Computed values

Crystal	Symmetry	System	Theory	Remark	Result	lab value
MoWNbSi6	Fmm2, no. 42	-	DFT-PBEsol	-	energy of formation -0.54 eV/atom	-
SnIn2Cd3O8	Cm, no. 8	+1.6% biaxial strain in the (010) plane	PBE+D3	-	computed band gap 0.17 eV	-
NiMnS2	Fd-3m, no. 227	-	DFT (LDA)	-	lattice constant a 9.429 Å; density 5.633 g/cm³; mean distance to the nearest neighbour 2.344 Å	-
TiCu	P-6m2	-	DFT-PBEsol	-	density of states within about 0.2 eV of the Fermi level 1.177 states/eV per atom; mean Fermi velocity 2.731 10⁵ m/s	-
LiBi	P4/mmm	at 4 GPa	PBE+D3	-	computed band gap 0.00 eV	LiBi (P4/mmm) at ambient pressure: band gap 0 eV (a metal, no gap)
hexagonal CdSe	-	-	WC	-	mean electron mass 0.05 m_e	electron mass 0.13 m_e (wurtzite, 300 K)
Cu7MgS6Se2	P3m1, no. 156	-	DFT (LDA)	-	density of states within about 0.4 eV of the Fermi level 0.718 states/eV per atom	-
In3P2As	P3m1, no. 156	-	rSCAN	-	computed smallest direct gap 0.587 eV	-
Ti2SnBa3O9	Amm2, no. 38	-	DFT-PBEsol	doubtful	hole mass (harmonic mean over directions) 1.168 m_e	-
CoCuAl5	Cm	-1.2% uniaxial strain along [010]	LAK	-	density of states within about 0.2 eV of the Fermi level 0.312 states/eV per atom	-
Na2GeO3	Cmc2_1, no. 36	at 10 GPa	DFT-r2SCAN	-	mean electron mass 0.44 m_e	-
HfZrS4	P3m1	-	r²SCAN+D3(BJ)	-	mean electron mass 0.72 m_e	-
GaAl	Cm	+2.25% shear strain between [001] and [010]	DFT-r2SCAN	-	density of states within about 0.2 eV of the Fermi level 0.362 states/eV per atom	-
TeO3	R-3c, no. 167	-	DFT-PBEsol	-	lowest optical phonon at the zone centre (negative if imaginary) 197.7 cm⁻¹; mean electronic relative permittivity 5.298; long-wavelength refractive index (mean over directions) 2.302	-
ordered In0.75Ga0.125Al0.125N	P3m1, no. 156	-4.5% uniaxial strain along [0001]	PBE+D4	-	mean electron mass 0.07 m_e	-
InS	-	free-standing 2D crystal	DFT (LDA)	-	electron affinity 5.05 eV	-
NbTaC	P-3m1, no. 164	-0.75% biaxial strain in the (11-20) plane	optB86b-vdW	-	volume 13.8 Å³/atom	-
Sn2Ru	P4_2/mnm, no. 136	-	DFT-PBE	-	volume 24.3 Å³/atom	Sn2Ru (I4/mcm): volume 19.37 Å³/atom (diffraction)
ScB2N3	P3m1	-	DFT-PBEsol	doubtful	mean electronic relative permittivity 7.651; long-wavelength refractive index (mean over directions) 2.766	-
MgCl2	P4_2/mnm, no. 136	-	DFT-PBE	-	volume 22.4 Å³/atom	MgCl2 (P-3m1): volume 22.68 Å³/atom (diffraction)
beta-cristobalite SiO2	I-42d, no. 122	+0.5% biaxial strain in the (001) plane	Vashishta (force field)	-	energy relative to the unstrained cell 0.091 meV/atom; mean in-plane stress, positive in tension 0.200 GPa	-
PtTiRb4H12	P-3m1, no. 164	-	DFT-PBEsol	-	volume 15.4 Å³/atom	-
Sr2IrNiO6	I4/m	at 12 GPa	DFT-PBE	-	net moment 0.48 μB/atom	-
TiSiO4	Cmmm, no. 65	-	GW (G₀W₀@PBEsol)	-	computed band gap 2.85 eV	-
AlRuLa2O6	I4/m, no. 87	-0.5% biaxial strain in the (001) plane	DFT (LDA)	-	net moment 0.10 μB/atom	-
CoNi2Al3	P2/m	-	DFT-PBEsol	-	volume 11.6 Å³/atom	-
gamma′-Fe4N	Pm-3m, no. 221	spins alternating (111) planes	DFT-PBE	-	volume 10.6 Å³/atom	Fe4N (P-43m): volume 10.89 Å³/atom (diffraction)
KFeHf2O6	Amm2	-	DFT (LDA)	-	largest spin moment on one atom 3.801 μB	-
NaK5S3	P-62m, no. 189	-	HSE06@PBE	-	computed smallest direct gap 2.342 eV	-
Cd2SeTe	P3m1	-	DFT-PBE	-	energy of formation -0.53 eV/atom	-
Ni2GeSi	P21	-	vdW-DF-cx	doubtful: it includes the strain energy of another functional's geometry	energy of formation -0.29 eV/atom	-
WTiAs2	Imm2, no. 44	-0.5% biaxial strain in the (010) plane	PET-OMat-S (machine-learned potential)	-	energy relative to the unstrained cell 0.616 meV/atom; mean in-plane stress, positive in tension -1.151 GPa	-